Calculated properties

Co2AlSi (Immm, no. 71) by HSE12s -> calculated energy band gap 0.0 eV
TaAu (Cmme, no. 67), at 20 GPa by DFT-LDA -> calculated energy band gap 0.0 eV
ScIn2GaN4 (C2/m, no. 12) by mBJ -> calculated energy band gap 2.0 eV
Ca6PtAg (Amm2, no. 38) by r2SCAN+SOC -> calculated energy band gap 0.0 eV
NbWVO9 (P3m1, no. 156) by DFT (PBEsol) -> calculated energy band gap 0.0 eV
NiCu2Sn (P4/mmm) by DFT (r2SCAN) -> calculated energy band gap 0.0 eV
Na2Cu2ZrS4 (C2/m, no. 12) by SCAN0 -> calculated energy band gap 1.6 eV
InGaAl2Sb4 (P-42m) by DFT (r2SCAN) -> calculated energy band gap 0.6 eV
tolovkite (IrSbS) (P213) by hybrid DFT (HSE06) -> calculated energy band gap 2.2 eV
CaMg (Pm-3m, no. 221), on the lattice of CaZn by r2SCAN+rVV10 -> calculated energy band gap 0.0 eV
CoNiAl5 (Cm, no. 8) by DFT (PBEsol) -> calculated energy band gap 0.0 eV
ZnZr3 (P63/mmc) by SG4 -> calculated energy band gap 0.0 eV
Fe3PtB2 (Fmm2, no. 42), on the lattice of Fe3NiB2 by HISS -> calculated energy band gap 0.0 eV
Cd2ZnSe3 (I-4m2) by r2SCAN0 -> calculated energy band gap 2.6 eV [experiment: Cd2ZnSe3 (alloy, P63mc): band gap 1.99 eV (295 K, photoluminescence)]
NaBiF4 (I4_1/amd, no. 141) by DFT (PBEsol) -> calculated energy band gap 4.6 eV
SrZrPd2 (P4/mmm), -0.5% biaxial strain in the (001) plane by hybrid DFT (HSE06) -> calculated energy band gap 0.0 eV